First-principles data

Task: estimate the TPSS result for L12 MgAg3 (remark: doubtful).
Answer: density of states within about 0.2 eV of the Fermi level 0.281 states/eV per atom and mean Fermi velocity 12.79 10⁵ m/s

Q: What does DFT-LDA give for cubic Rb2AuInI6 (Fm-3m)?
A: The density of states within about 0.2 eV of the Fermi level is 0.220 states/eV per atom.

Q: What does revPBE give for LaH3 (Fm-3m) (+1% uniaxial strain along [110], other dimensions held) (remark: doubtful)?
A: The density of states within about 0.2 eV of the Fermi level is 0.020 states/eV per atom.

Q: What does DFT-LDA give for Ni2AlAs (Pmn21) (+1.6% biaxial strain in the (001) plane)?
A: The density of states within about 0.2 eV of the Fermi level is 0.289 states/eV per atom, the energy relative to the unstrained cell is 4.615 meV/atom and the mean in-plane stress, positive in tension is 3.454 GPa.

Task: estimate the GGA-PBEsol result for TaGeSi (P3212).
Answer: density of states within about 0.2 eV of the Fermi level 0.383 states/eV per atom

Q: What does GGA-PBE give for L12 Fe3Pt (Pm-3m)?
A: The density of states within about 0.2 eV of the Fermi level is 1.093 states/eV per atom, the mean Fermi velocity is 3.139 10⁵ m/s, the spin polarisation near the Fermi level is -65.47 % and the largest spin moment on one atom is 2.796 μB.
Measurements on it find an ordered moment of 2.7 μB (Cu3Au type, for Fe, 4.2 K, atomically ordered).

Task: estimate the GGA-PBEsol result for fluorite-type NiSi2 (-4.5% [001] uniaxial strain, lateral dimensions fixed).
Answer: density of states within about 0.2 eV of the Fermi level 0.286 states/eV per atom, mean Fermi velocity 6.321 10⁵ m/s, energy relative to the unstrained cell 17.30 meV/atom and uniaxial stress, positive in tension -9.729 GPa

Q: What does GGA-PBEsol give for monoclinic ordered W0.375Mo0.625 (C2/m)?
A: The density of states within about 0.2 eV of the Fermi level is 0.523 states/eV per atom.

Task: estimate the GGA-PBE result for antiperovskite Co3ZnN.
Answer: density of states within about 0.2 eV of the Fermi level 0.863 states/eV per atom, spin polarisation near the Fermi level -32.86 % and largest spin moment on one atom 0.987 μB

Q: What does GGA-PBEsol give for tetragonal CrAu4 (I4/m) (+1% axial strain in the [100] direction)?
A: The density of states within about 0.2 eV of the Fermi level is 0.518 states/eV per atom, the spin polarisation near the Fermi level is 30.99 % and the largest spin moment on one atom is 3.575 μB.
As measured, unstrained CrAu4 (Au4X structure, I4/m) has an ordered moment of 3.2 μB (for Cr, literature magnetic measurement).

Q: What does GGA-PBE give for MnCoNi6 (P4/mmm)?
A: The density of states within about 0.2 eV of the Fermi level is 1.137 states/eV per atom, the spin polarisation near the Fermi level is -61.31 % and the largest spin moment on one atom is 3.169 μB.

Q: What does rSCAN give for orthorhombic TiTa (Cmmm) (+1.2% axial strain in the [100] direction)?
A: The density of states within about 0.2 eV of the Fermi level is 1.706 states/eV per atom and the mean Fermi velocity is 3.535 10⁵ m/s.

Task: estimate the optB86b-vdW result for trigonal Pt2Al3 (P-3m1) ((0001) plane strained biaxially by -2.4%, remaining dimensions unchanged).
Answer: density of states within about 0.2 eV of the Fermi level 0.167 states/eV per atom, energy relative to the unstrained cell 22.27 meV/atom and mean in-plane stress, positive in tension -9.713 GPa

Q: What does PBE+D3(BJ) give for InNbS4 (P-6m2)?
A: The density of states within about 0.2 eV of the Fermi level is 0.973 states/eV per atom.

Q: What does GGA-PBE give for half-Heusler PdMnSb?
A: The density of states within about 0.2 eV of the Fermi level is 0.308 states/eV per atom, the mean Fermi velocity is 7.462 10⁵ m/s, the spin polarisation near the Fermi level is 48.80 % and the largest spin moment on one atom is 3.925 μB.
In experiments on it, the ordered moment is 3.95 μB (half-Heusler, for Mn, spin moment only, XMCD sum rules).

Task: estimate the DFT-LDA result for Ca3Ga (Fm-3m).
Answer: density of states within about 0.2 eV of the Fermi level 0.730 states/eV per atom and mean Fermi velocity 3.857 10⁵ m/s